Simulation summary

Task: estimate the PW91 result for rhombohedral Sc2InGaO6 [#146] (+1.5% (0001) biaxial strain, out-of-plane dimension fixed) (remark: doubtful).
Answer: harmonic average of the effective mass of holes over crystal directions 2.747 m₀

Q: What does PBEsol give for rhombohedral ordered Mg0.625Zn0.375Se [#160]?
A: The enthalpy of formation is -0.93 eV/atom.

Task: estimate the rev-vdW-DF2 result for monoclinic Pb8SSe5Te2 [#6] (remark: doubtful: the gap is so narrow that the bands may be inverted).
Answer: harmonic average of the effective mass of holes over crystal directions 0.201 m₀

Task: estimate the PBEsol result for B2 ZrRu.
Answer: near-Fermi-level density of states (DOS, window half-width ≈ 0.2 eV) 0.298 states/eV per atom

Q: What does PBE+D3(BJ) give for rhombohedral Li2PNbS6 [#146] (+2% strain along [1-100], no Poisson relaxation) (remark: doubtful)?
A: The harmonic average of the effective mass of holes over crystal directions is 1.617 m₀.

Q: What does PBE give for CdZnSeTe [R3m]?
A: The calculated density is 5.368 g cm⁻³, the avg. NN distance rNN is 2.638 Å, the cell parameter a is 4.359 Å, the lattice parameter c is 21.68 Å and the average distance from the Cd site to its 4 nearest neighbors is 2.759 Å.

Task: estimate the PET-OMAD-S (machine-learned potential) result for C15 ZrV2 ((001) plane strained biaxially by -1.2%).
Answer: average volume per atom 15.9 Å³ per atom
In experiments on unstrained ZrV2 (Fd-3m), the volume is 17.01 Å³/atom (diffraction).

Q: What does PBE give for trigonal InVC2 [#156] (ordering with P3m1 symmetry, 10% of pairs unlike) (remark: doubtful: a label or description may not fit the structure that was computed)?
A: The near-Fermi-level density of states (DOS, window half-width ≈ 0.4 eV) is 0.561 states/eV per atom and the energy relative to the P3m1 ordering with 20% unlike pairs is 13.39 meV per atom.

Task: estimate the PBE result for rhombohedral Li4Mg2PbSn [#166] (+3% [0001] uniaxial strain).
Answer: cell parameter a 4.764 Å, lattice parameter c 24.09 Å, calculated density 4.232 g cm⁻³, avg. NN distance rNN 2.925 Å, minimum first-shell distance around Li 2.914 Å and largest Li–ligand distance in the first coordination shell 3.052 Å

Task: estimate the rev-vdW-DF2 result for a sheet of CdPbO2 (remark: doubtful).
Answer: E_vac − E_CBM 2.76 eV

Task: estimate the LDA result for tetragonal Mg2CdZnO4 [#123] (+3% (001) biaxial strain, out-of-plane dimension fixed) (remark: without LO-TO splitting).
Answer: highest Γ-point phonon frequency 577 cm^-1

Task: estimate the PBE result for monoclinic ordered Sc0.75In0.25N [#12] (ordering with C2/m symmetry, 42% of pairs unlike).
Answer: cell parameter a 10.68 Å, length of lattice vector b 3.239 Å, lattice parameter c 5.592 Å, calculated density 5.326 g cm⁻³ and avg. NN distance rNN 2.244 Å